Computed values

When Cd4S3O (P-43m) is calculated with PBE+D3(BJ), the volume is 23 Å³ per atom.
We ran PBE on the (1 0 0) surface of lanthanum ruthenium phosphide LaRu2P2 (I4/mmm) (8.1 Å thick film) and found that its mean distance to the nearest neighbour is 2.473 Å, its distance between the film's outermost nuclei is 6.395 Å and its shortest distance between two atoms is 2.291 Å.
When substitutional cadmium on the gallium site in indium gallium antimonide InGa3Sb4 (P-43m) (1/12 substitution) is calculated with PBEsol (remark: doubtful), the substitution energy is 0.4 eV.
We ran r2SCAN+rVV10 on HfTiGe2Si2(1 1 0) (F222) (8.6 Å thick film) and found that its work function is 4.2 eV.
We ran PBE on Li2GeO3 (Cmc21) and found that its formation energy is -2.0 eV per atom.
When substitutional gallium on the zinc site in cubic ZnS (1/16 substitution) is calculated with r2SCAN, the lattice constant a is 5.414 Å, the mean distance from the doped site to its 4 nearest neighbours is 2.466 Å and the change in volume per atom is 1.657 %.
When substitutional bismuth on the thallium site in Zr-Tl compound Zr3Tl (Pm-3n) (1/8 substitution) is calculated with PBEsol, the lattice constant a is 5.591 Å, the mean distance from the doped site to its 12 nearest neighbours is 3.133 Å and the change in volume per atom is 0.342 %.
We ran PBE on TiNbSi4 (F222) and found that its density of states within about 0.2 eV of the Fermi level is 0.253 states/eV per atom.
In experiments on GaAl2N3 (alloy, P63mc), the band gap is 4.87 eV (film, optical transmittance and reflectance). We ran PBEsol on a neutral Al-on-Ga antisite in GaAl2N3 (Cmc21) (48-atom cell) (remark: doubtful: the cell isn't fully relaxed) and found that its theoretical widest gap near the Fermi level is 3.350 eV and its theoretical gap between filled and empty levels is 3.350 eV.
We ran PBE+D3(BJ) on an atomically thin sheet of copper selenide CuSe (Pmmn) (1 monolayer) and found that its work function is 4.9 eV.
Measurements on bulk LiGaO2 (orthorhombic, Pna21) find a band gap of 5.6 eV. When the (001) surface of LiGaO2 (P41212) (8.0 Å film) is calculated with HSE06@PBE, the theoretical band gap is 4.4 eV.
When the (10-10) surface of tin germanide SnGe (P63/mmc) (10.7 Å thick film) is calculated with PBE (remark: doubtful), the surface energy is 0.4 J/m².
We ran MEAM (force field) on the Mn-Fe-Ni compound MnFe2Ni (P4/mmm) and found that its bulk modulus is 162 GPa.
When the indium gallium nitride InGaN2 (P3m1) is calculated with LDA, the theoretical gap between filled and empty levels is 0.051 eV.
We ran LDA on Ga3Al2NP4 (R3m) (remark: doubtful: it includes the strain energy of another functional's geometry) and found that its formation energy is -0.5 eV per atom.
We ran PBEsol on ZrOS(0 0 1) (P213) (5.7 Å thick film) and found that its ionization potential is 5.5 eV.
We ran PBEsol on a thin film exposing the (001) face of zirconium silicide ZrSi2 (thickness t ≈ 9 Å) and found that its theoretical band gap is 0.0 eV.
When Ac4O4BrCl3 (I4mm) is calculated with PBEsol, the volume is 21 Å³ per atom.
In the lab, Fe0.5Ni0.5 (alloy, Fm-3m) shows an ordered moment of 2.6 μB (for Fe, neutron diffraction and magnetometry). We ran PBE on the Ni-Fe compound NiFe (P-6m2) and found that its density of states within about 0.2 eV of the Fermi level is 0.809 states/eV per atom, its mean Fermi velocity is 3.453 10⁵ m/s, its spin polarisation near the Fermi level is -53.84 % and its largest spin moment on one atom is 2.444 μB.
When an atomically thin sheet of SnGe3Se4 is calculated with HSE06@PBE (remark: doubtful), the ionization potential is 4.7 eV.
In the lab, bulk SiO2 (P42/mnm) shows an optical gap of 8.75 eV (single crystal, 290 K, optical absorption threshold). When the (100) surface of stishovite (SiO2) (P42/mnm) (18.9 Å film) is calculated with HSEsol, the theoretical smallest direct gap is 6.470 eV.
We ran TASK on BaSr3Ca2Mo2O12 (P-4m2) and found that its theoretical band gap is 2.8 eV.
We ran SevenNet-0+D3(BJ) (machine-learned potential) on an atomically thin sheet of LaBiO2I2 (P4mm) (3-layer stack) and found that its cleavage energy is 0.3 J/m².
We ran LDA on PdPTe(0 1 0) (Cm) (7.3 Å thick film) and found that its mean distance to the nearest neighbour is 2.365 Å, its distance between the film's outermost nuclei is 6.626 Å and its shortest distance between two atoms is 2.301 Å.